1. Pb3Mg2Se2Te3 [Imm2]: r2SCAN+rVV10 volume 29.0 Å³ per atom
2. PbLaSbO$_6$ [P312]: vdW-DF-cx volume 15.3 Å³ per atom
3. Bi$_2$BaS$_4$ [R$\bar{3}$m]: r2SCAN+rVV10 volume 27.8 Å³ per atom
4. ordered Sn$_{0.5}$Ge$_{0.5}$O [P4mm], (001) biaxial strain, ε = -1.5%: LDA volume 14.4 Å³ per atom
5. MnP-type PdSi [Pnma], -3.6% biaxial strain in the (100) plane: r2SCAN-L volume 14.6 Å³ per atom [expt.: unstrained PdSi (Pnma): volume = 14.65 Å³/atom (diffraction)]
6. Ti2PtPdGa2 [P-6m2], at 12 GPa: N12 volume 13.9 Å³ per atom
7. 6H-SiC [P63mc], +0.8% biaxial strain in the (0001) plane: GFN1-xTB (tight binding) volume 11.4 Å³ per atom [expt.: unstrained SiC (6-layer polytype, P63mc): volume = 10.36 Å³/atom (diffraction)]
8. InSe [Pnnm]: PET-OMAD-S (machine-learned potential) (remark: doubtful: it relaxed to a cell whose proportions differ from the given one's by over 8%) volume 25.6 Å³ per atom
9. AgMgCl$_3$ [P$\bar{3}$1m]: SevenNet-0 (machine-learned potential) (remark: doubtful: it relaxed to a cell whose proportions differ from the given one's by over 8%) volume 26.2 Å³ per atom
10. SrBaH$_3$Cl [C2/m]: r2SCAN volume 18.7 Å³ per atom
11. BaSrAg2P2 [P-3m1], -1.2% (0001) biaxial strain: N12 volume 23.2 Å³ per atom
12. Li4SO3H4 [Pm]: HSE06 volume 9.6 Å³ per atom